Formula, Space group, System, Theory, V/N [A^3/atom], lab value
Li2ScGaS4, "I-4, no. 82", -, DFT-PBEsol, 21.1, -
copper germanium sulfide, "Imm2, no. 44", +1.2% uniaxial strain along [001], CHGNet 0.3.0 (machine-learned potential), 18.8, -
Bi3S3O2, "I4/mmm, no. 139", -, HSE06+D3(BJ), 19.8, volume 20.31 Å³/atom (diffraction)
In5As3SO2, Pmm2, +0.8% uniaxial strain along [100], DFT-PBEsol, 26.1, -
Be2CdPbSe4, I-4, -, PET-OMat-S (machine-learned potential), 24.4, -
silver gallium diselenide, "P-4m2, no. 115", -, DFT-r2SCAN, 24.8, AgGaSe2 (I-42d): volume 24.42 Å³/atom (diffraction)
YMgPd6, "P4/mmm, no. 123", -, DFT-PBEsol, 15.8, -
TaNi6Si4, P-6m2, -, DFT-r2SCAN, 11.7, -
ordered Cd0.6Zn0.2Hg0.2Se0.6Te0.4, "Cm, no. 8", -, DFT-PBEsol, 29.2, -
Ta9Sn2Pb, "C2/m, no. 12", -, DFT-r2SCAN, 18.7, -
Y2Cu3Si, R-3m, -, DFT-r2SCAN, 16.7, -
ordered Rb0.25K0.5Na0.25Br, "P2/m, no. 10", -, PET-MAD-S 1.6 (machine-learned potential), 35.0, -
tetragonal scheelite bismuth orthovanadate, -, -2% biaxial strain in the (001) plane, DFT-PBEsol, 12.4, unstrained BiVO4 (Pbcn): volume 13.46 Å³/atom (diffraction)
copper metavanadate, "P-1, no. 2", -1% uniaxial strain along [001], DFT-r2SCAN, 12.2, -
La3YO8, "Cm, no. 8", -, MACE-MPA-0 (machine-learned potential), 15.1, -
cubic titanium(IV) sulfide, -, -, DFT-r2SCAN, 19.7, TiS2 (C2/m): volume 39.12 Å³/atom (diffraction)
Cu2ZnSnS3Se, "P1, no. 1", +1% uniaxial strain along [010], DFT-r2SCAN, 20.6, -
MgMnSn, "P4/nmm, no. 129", -, DFT-HSE06, 22.1, -
ordered In0.2Al0.8P0.2Sb0.8, "R3m, no. 160", -, DFT-HSE06, 28.5, -
RhCdIn, "Imma, no. 74", -, MACE-MPA-0 (machine-learned potential), 21.7, -
Ti2WNi, P4/mmm, -, DFT-PBEsol, 14.4, -
Ta2VB4, "Immm, no. 71", -, DFT-HSE06, 9.7, -
ordered Cd0.5Zn0.5Al0.5In1.5O4, "R3m, no. 160", -, r2SCAN+rVV10, 12.3, -
ordered Sn0.125Si0.875C, "F-43m, no. 216", -, DFT (LDA), 10.8, -
Ag2Au2SnSb, P4mm, -, OFR2, 20.0, -
ordered Cu2HgSi0.5Ge0.5S4, "Pm, no. 6", -, DFT (LDA), 18.6, -
In3Al2GaSb6, "P31m, no. 157", +1.5% biaxial strain in the (0001) plane, DFT-PBEsol, 32.4, -
WVPd4, P4/mmm, -, SOGGA, 14.2, -
Hf4C2SbP, "P-6m2, no. 187", -, DFT-r2SCAN, 16.2, -
NbNiSi, "P-62m, no. 189", -, DFT-r2SCAN, 13.5, -
InB3As4, "R3m, no. 160", at 10 GPa, DFT-HSE06, 15.2, -
cuprite dicopper oxide, -, +3% biaxial strain in the (111) plane, PET-MAD-S 1.6 (machine-learned potential), 12.8, unstrained Cu2O (Pn-3m): volume 12.97 Å³/atom (diffraction)